Computed values

With r2SCAN+D3(BJ)-ATM, we obtain for Zn2PtHf3 in P-3m1 an enthalpy of formation of -0.4 eV per atom.
With rev-vdW-DF2, we obtain for CdMgS2 in P1 (remark: doubtful: it includes the strain energy of another functional's geometry) an enthalpy of formation of -1.1 eV per atom.
Calculations on InSnNi2 in P4/mmm with r²SCAN yield an enthalpy of formation of 0.0 eV per atom.
With LAK, we obtain for Pb3S4 in Pbam (remark: doubtful: it includes the strain energy of another functional's geometry) an enthalpy of formation of -0.5 eV per atom.
With r²SCAN, we obtain for ZnNiPtZr in I-4m2 an enthalpy of formation of -0.7 eV per atom.
With r²SCAN, we obtain for Lu2KF7 in Cmmm an enthalpy of formation of -4.1 eV per atom.
Calculations on VNbTaSi6 in P2 with r2SCAN+SOC yield an enthalpy of formation of -0.5 eV per atom.
Calculations on WNbSSe3 in P3m1 with r2SCAN+D3(BJ) yield an enthalpy of formation of -0.9 eV per atom.
With r²SCAN, we obtain for InAgLaSr in F-43m an enthalpy of formation of -0.4 eV per atom.
Calculations on Mg6Se4TeS in Cm with HSE (remark: doubtful: it includes the strain energy of another functional's geometry) yield an enthalpy of formation of -1.4 eV per atom.
With r2SCAN+D3(BJ), we obtain for AlIn3N4 in R3m an enthalpy of formation of -0.4 eV per atom.
Calculations on Zn4SrS5 in C2/m with BLYP (remark: doubtful: it includes the strain energy of another functional's geometry) yield an enthalpy of formation of -0.8 eV per atom.
Calculations on Sr4BaN2Te2 in C2/m with MS-B86bl yield an enthalpy of formation of -1.0 eV per atom.
With r²SCAN, we obtain for Mg2In2IBr3Cl2 in Fmmm an enthalpy of formation of -1.4 eV per atom.
With SCAN, we obtain for CGe2Si5 in P3m1 (remark: doubtful: it includes the strain energy of another functional's geometry) an enthalpy of formation of 0.3 eV per atom.
With SG4, we obtain for InScLuMg in F-43m an enthalpy of formation of -0.3 eV per atom.
Calculations on Zr2TiWS8 in C2/m with PET-MAD-S 1.6 (machine-learned potential) yield an enthalpy of formation of -1.4 eV per atom.
With r2SCAN+SOC, we obtain for BaAu2Zn2 in I4/mmm an enthalpy of formation of -0.6 eV per atom.
Calculations on ZrMoSe4 in Pmmn with r²SCAN (remark: doubtful: it includes the strain energy of another functional's geometry) yield an enthalpy of formation of -1.0 eV per atom.
Calculations on La2Si2Te in R-3m with r²SCAN yield an enthalpy of formation of -1.2 eV per atom.
Calculations on TiAg2 in P6/mmm with r²SCAN yield an enthalpy of formation of 0.1 eV per atom.
Calculations on SrCu4As2 in R-3m with GGA-PBEsol yield an enthalpy of formation of -0.4 eV per atom.
With r²SCAN, we obtain for PbSr2O4 in Pbam an enthalpy of formation of -2.3 eV per atom. Experiment gives PbSr2O4 (Pbam) a formation enthalpy of -1565 kJ/mol, or -2.317 eV/atom (powder, 298.15 K, isoperibol solution calorimetry in 6M HCl).
Calculations on NbRb2O3F in I4mm with SevenNet-0 (machine-learned potential) yield an enthalpy of formation of -2.5 eV per atom.
Calculations on Zn2HgBeS4 in R3m with DFT-LDA yield an enthalpy of formation of -0.7 eV per atom.
Calculations on GaGe5 in P-3m1 with DFT-LDA yield an enthalpy of formation of 0.3 eV per atom.
With vdW-DF2, we obtain for YPt2Sn in Fm-3m an enthalpy of formation of -0.9 eV per atom.
Calculations on CdMn4Nb in F-43m with MACE-MPA-0 (machine-learned potential) yield an enthalpy of formation of 0.0 eV per atom.
With SOGGA, we obtain for Pb3SnF4Br4 in Cm (remark: doubtful: it includes the strain energy of another functional's geometry) an enthalpy of formation of -1.6 eV per atom.
With optB88-vdW, we obtain for Ta3Ir in Pm-3n an enthalpy of formation of -0.5 eV per atom.
Calculations on Pb2ZnBeP2As2 in P1 with r²SCAN yield an enthalpy of formation of -0.1 eV per atom.
With DFT-LDA, we obtain for Mo4Al3Pt in Fmm2 (remark: doubtful: it includes the strain energy of another functional's geometry) an enthalpy of formation of -0.2 eV per atom.